{"compound": "Ta3WMo2", "space_group": "Amm2", "system": "(010) surface, 6.4 Å film", "method": "DFT (PBEsol)", "surface energy γ [J/m^2]": 3.7}
{"compound": "HZO", "space_group": "Pc, monoclinic", "system": "substitutional Y impurity at the Zr site (Y_Zr), site fraction 1/4", "method": "MACE-MPA-0 (machine-learned potential)", "ΔE_sub [eV]": 1.4}
{"compound": "titanium dioxide", "space_group": "P3121, trigonal", "system": "substitutional P impurity at the O site (P_O), site fraction 1/18", "method": "DFT (PBE)", "net spin magnetisation per cell [μ_B]": 1, "maximum spin magnetic moment on a single atom [μ_B]": 0.392}
{"compound": "PtSi", "system": "(100) film, about 11 Å thick, with Ge for the outermost Si", "method": "PW91", "electronic DOS in a window of about ±0.2 eV centered on the Fermi energy [states/eV per atom]": 0.316}
{"compound": "ScIn2AlN4", "space_group": "Pmmm, orthorhombic", "method": "DFT (PBE)", "bulk modulus B0 [GPa]": 187}
{"compound": "Te6O11Br2", "space_group": "Cmcm, orthorhombic", "method": "r²SCAN+D3(BJ)", "calculated maximum gap around the Fermi energy [eV]": 3.034, "calculated energy gap between occupied and unoccupied states [eV]": 3.034}
{"compound": "InGaAl2O6", "space_group": "R3", "method": "DFT (PBE)", "ρ [g/cc]": 5.485, "mean nearest-neighbor separation [Å]": 1.939, "unit-cell parameter a [Å]": 5.083, "unit-cell parameter c [Å]": 13.58, "mean interatomic distance between gallium and its 6 nearest neighbouring atoms [Å]": 2.036, "mean interatomic distance between indium and its 6 nearest neighbouring atoms [Å]": 2.193}
{"compound": "AgTiGe", "system": "(10-10) film, about 12 Å thick (on the ordered crystal's own axes), with Pd for the outermost Ag", "method": "DFT (PBE)", "electronic DOS in a window of about ±0.2 eV centered on the Fermi energy [states/eV per atom]": 0.770, "spin polarization P close to the Fermi level [%]": 5.52, "maximum spin magnetic moment on a single atom [μ_B]": 0.622}
{"compound": "CaSnO3", "space_group": "Pnma", "system": "(001) surface, 5.6 Å film", "method": "DFT-LDA", "conduction band minimum below the vacuum level [eV]": 3.6}
{"compound": "TaNbW2O8", "space_group": "Cmm2, orthorhombic", "system": "(010) surface plane, thickness t = 7.0 Å", "method": "PET-OMAD-S (machine-learned potential)", "surface energy γ [J/m^2]": 1.4}
{"compound": "WPb2", "space_group": "P6222, hexagonal", "system": "(0001) surface plane, thickness t = 10.1 Å", "method": "DFT (PBEsol)", "remark": "doubtful: it includes the strain energy of another functional's geometry", "surface energy γ [J/m^2]": 0.7}
{"compound": "Ni2GeSi", "space_group": "Pmn21", "method": "DFT (PBEsol)", "mean atomic volume [Å³ per atom]": 12}
{"compound": "MoSSe", "space_group": "P-6m2, hexagonal", "system": "substitutional Cl impurity at the Se site (Cl_Se), site fraction 1/8", "method": "r²SCAN+rVV10", "remark": "doubtful", "net spin magnetisation per cell [μ_B]": 0.127, "maximum spin magnetic moment on a single atom [μ_B]": 0.039}
{"compound": "zirconia", "space_group": "Pca21, orthorhombic", "system": "(010) surface plane, thickness t = 5.1 Å", "method": "HSE06@PBE", "calculated min. direct gap [eV]": 5.089, "experimental value": "bulk ZrO2 (monoclinic, P21/c): smallest direct gap 5.3 eV (electron energy loss spectroscopy)"}
{"compound": "GaAlAsSb", "space_group": "P3m1, trigonal", "system": "(11-20) surface plane, thickness t = 8.4 Å", "method": "HSE06@PBE", "conduction band minimum below the vacuum level [eV]": 3.7}
{"compound": "alpha-quartz SiO2", "space_group": "P3121", "system": "(10-10) surface, 15.9 Å film", "method": "DFT (PBE)", "conduction band minimum below the vacuum level [eV]": 4.9, "experimental value": "SiO2 (phase not stated): electron affinity 0.9 eV"}
{"compound": "WMoS4", "space_group": "Pmma, orthorhombic", "system": "freestanding sheet, 1 monolayer", "method": "HSE06 hybrid DFT", "calculated min. direct gap [eV]": 2.337, "experimental value": "bulk Mo0.5W0.5S2 (alloy, 2H, P63/mmc): smallest direct gap 1.94 eV (80 K, reflectance spectroscopy)"}
{"compound": "Cu2Sb-type manganese aluminum germanide", "space_group": "P4/nmm, tetragonal", "system": "(001) surface plane, thickness t = 17.5 Å", "method": "DFT (PBEsol)", "remark": "doubtful", "spin polarization P close to the Fermi level [%]": -23.66}
{"compound": "MgCd4Se5", "space_group": "R3m", "system": "(11-20) surface, 8.7 Å film", "method": "DFT (PBE)", "IP [eV]": 5.8}
{"compound": "InGa2AlSb4", "space_group": "Pmm2", "system": "Hg substituting for Al, under -1.6% of biaxial strain in the (001) plane ({001} on the underlying tetragonal axes), 1 in 4", "method": "DFT (PBEsol)", "unit-cell parameter a [Å]": 4.333, "b lattice parameter [Å]": 4.337, "unit-cell parameter c [Å]": 12.74, "doped-site bond distance d_avg, averaged over the 4 nearest neighbours [Å]": 2.747, "volume change per atom [%]": 0.845}
{"compound": "Mg2CdO3", "space_group": "Immm, orthorhombic", "system": "(010) surface plane, thickness t = 4.4 Å", "method": "HSE06@PBE", "conduction band minimum below the vacuum level [eV]": 3.0}
{"compound": "sodium lanthanum oxide", "space_group": "R-3m, rhombohedral", "system": "(11-20) surface plane, thickness t = 7.3 Å", "method": "DFT-LDA", "IP [eV]": 4.0}
{"compound": "InGaSe2", "space_group": "P-3m1, trigonal", "system": "substitutional Pb impurity at the In site (Pb_In), doped with 12.5% lead and biaxially strained by -1.2% in the (0001) plane", "method": "PBE+D3(BJ)", "unit-cell parameter a [Å]": 3.847, "unit-cell parameter c [Å]": 16.63, "doped-site bond distance d_avg, averaged over the 4 nearest neighbours [Å]": 2.771, "volume change per atom [%]": 0.878}
{"compound": "InGa2Al2As5", "space_group": "Cm, monoclinic", "method": "DFT (PBE)", "mean atomic volume [Å³ per atom]": 25}
{"compound": "Li2ClF", "space_group": "P4/mmm, tetragonal", "system": "(110) surface plane, thickness t = 4.8 Å", "method": "PBEsol+D3(BJ)", "remark": "doubtful: the cells may differ in a second way, such as a distortion that only some of them made, so their differences needn't come from the stated change", "surface energy γ [J/m^2]": 0.3}
{"compound": "LaTi2TaO8", "space_group": "I-4m2, tetragonal", "system": "(100) surface plane, thickness t = 3.5 Å", "method": "PW91", "conduction band minimum below the vacuum level [eV]": 4.2}
{"compound": "SnGe6Si", "space_group": "P3m1, trigonal", "system": "substitutional Al impurity at the Sn site (Al_Sn), site fraction 1/4", "method": "r²SCAN+rVV10", "remark": "doubtful", "electronic DOS in a window of about ±0.4 eV centered on the Fermi energy [states/eV per atom]": 0.075}
{"compound": "W2Mo", "space_group": "C2/m, monoclinic", "system": "(110) surface plane, thickness t = 9.0 Å", "method": "r²SCAN+rVV10", "electronic DOS in a window of about ±0.2 eV centered on the Fermi energy [states/eV per atom]": 0.709}
{"compound": "SiGe11", "space_group": "P3m1, trigonal", "system": "substitutional Tl impurity at the Si site (Tl_Si), site fraction 1/4", "method": "HSE06 hybrid DFT", "remark": "doubtful", "net spin magnetisation per cell [μ_B]": 0.001, "maximum spin magnetic moment on a single atom [μ_B]": 0.000}
{"compound": "Fe3Ni2", "space_group": "C2/m, monoclinic", "system": "(100) surface plane, thickness t = 11.3 Å", "method": "DFT (PBEsol)", "remark": "doubtful: the cells may differ in a second way, such as a distortion that only some of them made, so their differences needn't come from the stated change", "surface energy γ [J/m^2]": 2.5}
{"compound": "Al2CoCu", "space_group": "P4/mmm, tetragonal", "system": "substitutional Mn impurity at the Al site (Mn_Al), 25% Mn doping", "method": "BLYP", "electronic DOS in a window of about ±0.4 eV centered on the Fermi energy [states/eV per atom]": 0.465, "spin polarization P close to the Fermi level [%]": 2.97, "net spin magnetisation per cell [μ_B]": 4.844, "maximum spin magnetic moment on a single atom [μ_B]": 3.264}
{"compound": "YIrAl", "space_group": "Imma, orthorhombic", "method": "SevenNet-l3i5 (machine-learned potential)", "bulk modulus B0 [GPa]": 130}